## orthorhombic Mo11Ta12BeO48 (Fmm2)
r2SCAN+U results
volume per atom: 11.8 A^3/atom

## D022 NbAl3 (I4/mmm)
r2SCAN+rVV10 results
volume per atom: 15.7 A^3/atom

## monoclinic HfPu2Ba4O10 (P21/c)
r2SCAN+rVV10 results
volume per atom: 16.6 A^3/atom

## tetragonal Mo2FeNiBa4O12 (P4/mmm)
r²SCAN results
volume per atom: 13.1 A^3/atom

## tetragonal CuLi3S2 (I-42d)
HSE06 results
volume per atom: 14.8 A^3/atom

## Mo3GaSi5 (Fdd2)
r²SCAN results
volume per atom: 13.7 A^3/atom

## weberite-type TaY3O7 (C2221)
r²SCAN results
volume per atom: 13.3 A^3/atom
observed: volume 13.17 Å³/atom (diffraction)

## cubic Tc2WTi (Fm-3m)
r²SCAN results
volume per atom: 14.9 A^3/atom

## orthorhombic Y5Ge4 (Cmce)
r²SCAN results
volume per atom: 24.4 A^3/atom
observed: Y5Ge4 (Pnma): volume 24.04 Å³/atom (298 K, diffraction)

## monoclinic Pd9Hf3K2As3P4 (P21/m)
r2SCAN+rVV10 results
volume per atom: 17.0 A^3/atom

## orthorhombic magnesium aluminum oxide (MgAl2O4) (Cmcm)
HSE06 results
volume per atom: 8.5 A^3/atom
observed: MgAl2O4 (Fd-3m): volume 9.87 Å³/atom (diffraction)

## triclinic Ti19Zn10O48 (P1)
r2SCANh results
volume per atom: 11.4 A^3/atom

## orthorhombic Cu2AgCs3Te2S (Cmcm)
r2SCANh results
volume per atom: 40.7 A^3/atom

## triclinic Au7CoAs16 (P1)
r²SCAN results
volume per atom: 21.9 A^3/atom

## Tl2CoTeO7 (Imma)
r2SCAN+U results
volume per atom: 12.4 A^3/atom

## orthorhombic Hf2Pb3O10 (Pca21)
r²SCAN results
volume per atom: 13.1 A^3/atom

## SrTe (P63/mmc)
r2SCAN+rVV10 results
volume per atom: 45.7 A^3/atom

## orthorhombic Al4InP5 (Cmc21)
r²SCAN results
volume per atom: 21.5 A^3/atom

## tetragonal Ta3S2 (I4/mmm)
r2SCAN+rVV10 results
volume per atom: 17.3 A^3/atom
observed: Ta3S2 (Aem2): volume 18.05 Å³/atom (diffraction)

## triclinic NiMo8P3 (P1)
r²SCAN results
volume per atom: 14.1 A^3/atom

## monoclinic gallium(II) sulfide (GaS) (C2/m)
r²SCAN results
volume per atom: 23.0 A^3/atom
observed: GaS (P63/mmc): volume 21.57 Å³/atom (diffraction)

## hexagonal Ga3Lu (P63/mmc)
r²SCAN results
volume per atom: 18.2 A^3/atom
observed: Ga3Lu (Pm-3m): volume 18.11 Å³/atom (diffraction)

## orthorhombic AlCoLa (Pnma)
r²SCAN results
volume per atom: 19.3 A^3/atom

## monoclinic Ti9N7 (C2/m)
r²SCAN results
volume per atom: 10.6 A^3/atom

## cubic nickel dioxide (NiO2) (Fd-3m)
r2SCAN+U results
volume per atom: 10.0 A^3/atom

## monoclinic Ir2SnTeS2 (P21)
r2SCAN+rVV10 results
volume per atom: 18.6 A^3/atom

## hexagonal Al3DyC3 (P-6m2)
r2SCAN+rVV10 results
volume per atom: 12.4 A^3/atom

## TiAlSi (Fdd2)
r²SCAN results
volume per atom: 15.2 A^3/atom

## CdIn2As2Te (P3m1)
r2SCAN+rVV10 results
volume per atom: 30.1 A^3/atom

## CsIr4Al2Ge2 (P4/mmm)
r²SCAN results
volume per atom: 19.6 A^3/atom

## orthorhombic Sc2GeO5 (Cmcm)
r²SCAN results
volume per atom: 12.1 A^3/atom
observed: Sc2GeO5 (C2/c): volume 12.69 Å³/atom (diffraction)

## trigonal TiAl2S4 (P-3m1)
r2SCAN+rVV10 results
volume per atom: 20.1 A^3/atom